Simulation summary

Fe4O5 [C2] by r2SCAN+U -> volume 11.6 Å³/atom; vs measured: Fe4O5 (Cmcm): volume 9.94 Å³/atom (diffraction)
Re4OsC [Pmm2] by r2SCAN, at 300 K with vibrations -> volume at 300 K with vibrations by r2SCAN 13.08 Å³ per atom
LiHoGe [P-62m], (10-11) surface by DFT-r2SCAN -> surface energy 1.28 J/m2
YNb3O6 [P-62m] by DFT-HSE06 -> calculated band gap 1.93 eV
NdTi5Sb [I4mm] by DFT-r2SCAN (remark: 4f moments left out) -> largest atomic moment 1.02 μB, magnetisation 0.00 T, size of the spin polarisation at Fermi level 0.00 %, lead of parallel spins over the best other order -40 meV per magnetic atom
PbSi6 [R-3] by DFT-r2SCAN -> net moment 0.00 μB/atom
CuSi2N3 [Cmc2_1] by DFT-r2SCAN -> density 4.25 g/cm³, cohesive energy 5.47 eV/atom
Au2RuO3 [P2_1/c] by DFT-r2SCAN -> net moment 0.00 μB/atom
delafossite CuCoO2 [R-3m], (01-12) surface, no spin by DFT-r2SCAN -> ionization energy 4.86 eV
Nd2MnTiO6 [P2_1/c] by DFT-r2SCAN -> energy of formation -3.30 eV/atom
Zr2(CN2)N2 [P2_1/c] by DFT-r2SCAN -> shear modulus 62 GPa, Young's modulus 158 GPa
TaNb4Fe4Si4(130) slab [I4/m] by DFT-r2SCAN -> work function 4.43 eV
InTiO3 [P-31m] by r2SCAN+U -> volume 15.6 Å³/atom
MoSi2O7 [Pnc2] by r2SCAN+rVV10 -> density 3.02 g/cm³, energy above competing phases 72 meV/atom, cohesive energy 6.16 eV/atom
Pb3CdZn2O6(OH)6 [P2_1/c] by r2SCAN+rVV10 -> shear modulus 55 GPa, Young's modulus 144 GPa
Bi2ZrO5 [P2_1/c] by r2SCAN+rVV10 -> density 8.22 g/cm³, energy above competing phases 19 meV/atom, cohesive energy 5.41 eV/atom
V3Fe4Ga(110) slab [Im-3m] by DFT-r2SCAN -> surface energy 2.06 J/m2
Nb4B [Cmcm] by DFT-r2SCAN -> volume 15.8 Å³/atom
GeMoO5 [P-1] by r2SCAN+rVV10 -> energy of formation -1.97 eV/atom
Ca4SiO2 [Amm2] by DFT-r2SCAN -> energy of formation -1.98 eV/atom
In11Sn [P6/mmm] by DFT-r2SCAN -> net moment 0.00 μB/atom
Fe13Si2(111) slab [P-1] by DFT-r2SCAN -> work function 4.38 eV
MgCd2IrO6 [P21/c] by DFT-HSE06 -> energy of formation -1.19 eV/atom
Ti2Ni3Si [P63/mmc] by DFT-r2SCAN -> net moment 0.27 μB/atom
YIn3O3 [P4/nmm] by DFT-r2SCAN -> energy of formation -1.79 eV/atom
Sr3ZnTcO6 [R-3c] by DFT-r2SCAN -> bulk modulus 117 GPa
germanium oxide [Fd-3m] by DFT-r2SCAN -> energy of formation -1.62 eV/atom; vs measured: GeO2 (amorphous): formation enthalpy -128.3 kcal/mol (298 K, glass)
Sr7Ti2Ta4O21 [P1], no spin by DFT-r2SCAN -> density 6.59 g/cm³, cohesive energy 6.68 eV/atom
RuRhInSb4 [P2_1/c] by r2SCAN+rVV10 -> volume 22.4 Å³/atom
iron trifluoride(100) slab [P2_1/m] by r2SCAN+U (remark: may be polar) -> surface energy 1.28 J/m2
MnCoAl2 [P4_2/mmc] by DFT-r2SCAN -> lead of the best altermagnetic order over the best other -60.7 meV per magnetic atom
SiAs2S5 [P21/c] by DFT-r2SCAN -> calculated band gap 2.65 eV